DFT results

As<sub>3</sub>Te<sub>4</sub> in R-3m, #166, (01-18) facet by LDA (remark: perhaps lowered by a distortion) => surface energy 0.4 J/m2
SnCaSiO<sub>5</sub> in C2/c, #15, (100) facet by G0W0@r2SCAN, with the vacuum from r2SCAN => electron affinity by G0W0 at the most stable face 2.43 eV, ionisation energy by G0W0 at the most stable face 8.78 eV
Sn<sub>2</sub>GaPd<sub>9</sub> in I4mm, #107, hydrogen interstitial by r²SCAN => binding energy of one added H atom 0.04 eV, volume that one added H atom takes up 1.9 Å³, change of the cell's net moment with one H atom added 0.00 μB
NbHfSb in I4/mmm, #139 by r²SCAN => formation energy -0.5 eV/atom
orthorhombic TaBiO<sub>4</sub> by HSE06 => calculated least direct gap 4.57 eV, calculated band gap with spin-orbit coupling 4.26 eV, density 9.04 g/cm³, energy above competing phases -34 meV/atom [experiment: TaBiO4 (phase not stated): band gap 2.7 eV, density 9.149 g/cm³ (from XRD lattice parameters); TaBiO4 (P-1): band gap 3.06 eV (powder, UV-vis diffuse reflectance)]
BiTmTe<sub>3</sub> in R-3m, #166 by r2SCAN+U+rVV10 => exfoliation energy 17.1 meV/Å², exfoliation energy without the dispersion term 3.55 meV/Å²
ZnIr in P-6m2, #187, (0001) facet by r²SCAN => surface energy 1.9 J/m2
Pb<sub>3</sub>Th<sub>5</sub> in P6<sub>3</sub>/mcm, #193, (10-12) facet by r²SCAN (remark: on (10−12), next to Th) => barrier to splitting adsorbed NH3 in r2SCAN 0.64 eV, transition-state energy for splitting NH3 in r2SCAN -0.366 eV
Tc<sub>2</sub>ScPa in Fm-3m, #225, (210) facet by r2SCAN+rVV10 => work function 3.5 eV
Sc<sub>2</sub>MnO<sub>4</sub> in Fd-3m, #227, neutral vacant oxygen site, O-rich by r2SCAN+U => formation energy 6.8 eV
Sr8Cr7MoO32 in P1 by r²SCAN => formation energy -2.6 eV/atom
BiKO<sub>2</sub> in C2/c, #15 by r²SCAN => formation energy -1.5 eV/atom
Au<sub>4</sub>Ba<sub>3</sub>Sb<sub>4</sub> in Immm, #71 by r2SCAN+rVV10 => density 9.28 g/cm³, energy above competing phases 86 meV/atom, cohesive energy 3.81 eV/atom, states at Fermi level 0.17 per eV per atom
ScZr4N4 in C2/m, neutral N vacancy by r²SCAN => change of the net moment by a vacancy 0.00 μB
In<sub>6</sub>Ca<sub>4</sub>O<sub>13</sub> in Iba2, #45 by HSE06 with spin-orbit coupling where it matters, over all directions => electron effective mass 0.36 m_e
Bi25AlO40 in P23, no spin by r²SCAN => density 9.13 g/cm³, cohesive energy 3.97 eV/atom